Calculated properties

Calculations on neutral Va(Al) (next to 4 P) in Al5NP4 [#82] (30-atom simulation cell) with M05-2X yield a theoretical widest gap near the Fermi level of 3.046 eV, a theoretical gap between filled and empty levels of 3.046 eV, a net spin moment of the cell of 3 μB and a largest spin moment on one atom of 0.324 μB.
With GW (G0W0@r²SCAN), we obtain for Te(Br) in BeCu2Br4 [#121] (1/20 substitution) a theoretical widest gap near the Fermi level of 1.816 eV.
With r²SCAN, we obtain for In3Ga5P6As2 [#160] a theoretical widest gap near the Fermi level of 0.683 eV and a theoretical gap between filled and empty levels of 0.683 eV.
With WC, we obtain for MgZn5S3Se3 [Cm] a theoretical widest gap near the Fermi level of 1.630 eV and a theoretical gap between filled and empty levels of 1.630 eV.
Calculations on Sb(P) in a sheet of YPSe4 (1/6 substitution) with TASK yield a theoretical widest gap near the Fermi level of 2.173 eV and a theoretical gap between filled and empty levels of 2.173 eV.
Calculations on Te(Mg) in MgC2 (magnesium acetylide) [#136] (Te doping level: 12.5%) with HSEsol yield a theoretical widest gap near the Fermi level of 1.243 eV and a theoretical gap between filled and empty levels of 1.243 eV.
With HISS, we obtain for Sr2GeO4 (strontium orthogermanate) [#14] a theoretical widest gap near the Fermi level of 6.466 eV and a theoretical gap between filled and empty levels of 6.466 eV.
With DD-r²SCANH, we obtain for Ca(Cd) in wurtzite-stannite Cu2CdSiS4 (1/4 substitution) a theoretical widest gap near the Fermi level of 2.649 eV and a theoretical gap between filled and empty levels of 2.649 eV. Measurements on undoped Cu2CdSiS4 (wurtz-stannite, Pmn21) find a band gap of 2.45 eV (300 K, indirect).
With SCAN0, we obtain for Sn4PtS2Se8 [#156] a theoretical widest gap near the Fermi level of 1.506 eV and a theoretical gap between filled and empty levels of 1.506 eV.
Calculations on N(O) (site 2 of 3) in Mg2CdSn3O6 [#1] (1/12 substitution) with PBE0 (remark: doubtful) yield a theoretical widest gap near the Fermi level of 1.387 eV.
With GGA-PBEsol, we obtain for O(N) (site 3 of 4) in CaMg2Al2N4 [#8] (O doping level: 8.33%) (remark: doubtful: the cell isn't fully relaxed) a theoretical widest gap near the Fermi level of 1.823 eV and a theoretical gap between filled and empty levels of 0.000 eV.
Calculations on Sc2I3 [#12] with r²SCANh yield a theoretical widest gap near the Fermi level of 0.951 eV and a theoretical gap between filled and empty levels of 0.951 eV.
Calculations on Te(Zr) in ZrS3 (zirconium trisulfide) [#11] (1/8 substitution) with HSE06+D3(BJ) yield a theoretical widest gap near the Fermi level of 1.891 eV and a theoretical gap between filled and empty levels of 1.891 eV. Experimentally, undoped ZrS3 (ZrSe3 type, P21/m) has an optical gap of 2.08 eV (single crystal, indirect exciton gap, E perpendicular to b, optical absorption).
With HSE, we obtain for Ni(Cu) in stannite Cu2CdSnTe4 (1/8 substitution) a theoretical widest gap near the Fermi level of 0.521 eV, a theoretical gap between filled and empty levels of 0.521 eV and a largest spin moment on one atom of 0.922 μB.
Calculations on Pb(Nb) in B-niobium pentoxide (1/8 substitution) with HSE (remark: doubtful) yield a theoretical widest gap near the Fermi level of 1.851 eV. In experiments on Nb2O5 (phase not stated), the band gap is 3.4 eV (n-type).
Calculations on a neutral P vacancy in Ga5NP2As2 [Imm2] (30-atom cell) with HSE yield a theoretical widest gap near the Fermi level of 0.490 eV and a theoretical gap between filled and empty levels of 0.000 eV.
With HSE, we obtain for CdHg3ZnS5 [#8] a theoretical widest gap near the Fermi level of 0.928 eV and a theoretical gap between filled and empty levels of 0.928 eV.
Calculations on I(Se) in MgIn2Se4 (magnesium indium selenide) [#82] (1/20 substitution) with LDA yield a theoretical widest gap near the Fermi level of 0.994 eV and a theoretical gap between filled and empty levels of 0.000 eV.
Calculations on Tl2PbZrS4 [C2/c] with HSE yield a theoretical widest gap near the Fermi level of 1.509 eV and a theoretical gap between filled and empty levels of 1.509 eV.
With HSE06+D3(BJ), we obtain for I substituting for Te in tetradymite-type Bi2Te2Se [R-3m] (1 in 14) a theoretical widest gap near the Fermi level of 0.439 eV and a theoretical gap between filled and empty levels of 0.000 eV. Experiment gives undoped Bi2Te2Se (kawazulite, rhombohedral tetradymite-type, R-3m) a band gap of 0.3 eV (single crystal, 295 K, infrared reflectance with Kramers-Kronig analysis).
Calculations on Au substituting for Zn (next to 4 Se) in HgZnSeTe [P-4m2] (1 in 8) with HSE yield a theoretical widest gap near the Fermi level of 0.338 eV, a theoretical gap between filled and empty levels of 0.000 eV, a net spin moment of the cell of 1 μB and a largest spin moment on one atom of 0.215 μB.
With HISS, we obtain for N(O) (4-fold site) in CaSc2MoO6 [#146] (1/24 substitution) (remark: doubtful: the cell isn't fully relaxed) a theoretical widest gap near the Fermi level of 2.989 eV, a theoretical gap between filled and empty levels of 2.989 eV, a net spin moment of the cell of 7 μB and a largest spin moment on one atom of 1.270 μB.
Calculations on Mn(Co) in CoSnF6 [#148] (1/4 substitution) with HSE yield a theoretical widest gap near the Fermi level of 3.844 eV, a theoretical gap between filled and empty levels of 3.844 eV, a net spin moment of the cell of 14 μB and a largest spin moment on one atom of 4.651 μB.
Calculations on Ga3Al3B2P8 [#160] with GGA-PBEsol yield a theoretical widest gap near the Fermi level of 0.666 eV and a theoretical gap between filled and empty levels of 0.666 eV.